Calculated properties

Q: What does PBEsol give for PdIrGe (Pm, no. 6)?
A: The E_form is -0.25 eV per atom.

Q: What does PBEsol+D3(BJ) give for Cs3Mg3Br7Cl2 (C2/m, no. 12)?
A: The E_form is -2.15 eV per atom.

Q: What does LDA give for InAlGa2As2Sb2 (Pm)?
A: The E_form is -0.21 eV per atom.

Q: What does PBEsol give for BeZnTa6Ga2 (Amm2)?
A: The E_form is -0.20 eV per atom.

In the lab, WO3 (monoclinic, P21/c) shows a formation enthalpy of -842.7 kJ/mol (298 K).
Task: estimate the PBE result for tungstia (WO3) (P4/nmm, no. 129).
Answer: E_form -2.17 eV per atom

Experimentally, PbTe (Fm-3m) has a formation enthalpy of -69.45 kJ/mol (298 K).
Q: What does LDA give for rock-salt lead monotelluride (Fm-3m, no. 225) (remark: doubtful: it includes the strain energy of another functional's geometry)?
A: The E_form is -0.33 eV per atom.

Task: estimate the LAK result for La2Zn6Sn2Ge (Amm2) (remark: doubtful: it includes the strain energy of another functional's geometry).
Answer: E_form -0.38 eV per atom

Measurements on LiTaO3 (rhombohedral, R3c) find a formation enthalpy of -1416 kJ/mol, or -2.935 eV/atom (powder, 298 K, oxide melt solution calorimetry with thermochemical cycle).
Task: estimate the LDA result for ilmenite-type lithium metatantalate (remark: doubtful: it includes the strain energy of another functional's geometry).
Answer: E_form -2.99 eV per atom

In the lab, PtGa (P213) shows a formation enthalpy of -114.6 kJ/mol (298 K, direct synthesis calorimetry).
Q: What does PBE give for FeSi-type PtGa (remark: doubtful: it includes the strain energy of another functional's geometry)?
A: The E_form is -0.59 eV per atom.

Q: What does PBE give for barium tritelluride (BaTe3) (P-421m, no. 113)?
A: The E_form is -0.89 eV per atom.

Task: estimate the LDA result for ordered In0.5Ga0.5Te (R-3m, no. 166).
Answer: E_form -0.25 eV per atom

Task: estimate the WC result for ordered Ta1.5Nb0.5O5 (P1, no. 1) (remark: doubtful: it includes the strain energy of another functional's geometry).
Answer: E_form -3.01 eV per atom

Q: What does MS2 give for Co3Ag3Cu3In2Pd (P3m1) (remark: doubtful: it includes the strain energy of another functional's geometry)?
A: The E_form is 0.13 eV per atom.

Task: estimate the SevenNet-0 (machine-learned potential) result for Ba2Ca2LiMg3Zn4 (Pm, no. 6).
Answer: E_form -0.15 eV per atom

Task: estimate the PBE result for HfTiV2O8 (C222) (remark: doubtful: it includes the strain energy of another functional's geometry).
Answer: E_form -2.78 eV per atom

Experimentally, PtI2 (phase not stated) has a formation enthalpy of -17 kJ/mol, or -0.0587 eV/atom (298.15 K).
Q: What does PBEsol give for beta-platinous iodide?
A: The E_form is -0.35 eV per atom.

Q: What does LDA give for Pb2Al3GaO8 (P1)?
A: The E_form is -2.54 eV per atom.

Task: estimate the rVV10 result for Cd2AsPSe6 (R3, no. 146).
Answer: E_form -0.23 eV per atom

Task: estimate the r2SCAN result for Zn3Sb2P4 (P-43m, no. 215).
Answer: E_form 0.18 eV per atom

Task: estimate the r2SCAN result for W2CrMoO12 (Pmm2, no. 25) (remark: doubtful: it includes the strain energy of another functional's geometry).
Answer: E_form -1.94 eV per atom

Q: What does PBE give for BaHgO2 (R-3m, no. 166)?
A: The E_form is -1.65 eV per atom.

Task: estimate the r2SCAN result for Mg3Cd2Be3S8 (Cmm2, no. 35).
Answer: E_form -1.20 eV per atom

Q: What does PBEsol give for Ti2TaNbRu4 (P4/mmm)?
A: The E_form is -0.50 eV per atom.

Experimentally, InSb (F-43m) has a formation enthalpy of -30.5 kJ/mol (298.15 K).
Task: estimate the r2SCAN result for zinc-blende indium monoantimonide (remark: doubtful: it includes the strain energy of another functional's geometry).
Answer: E_form -0.24 eV per atom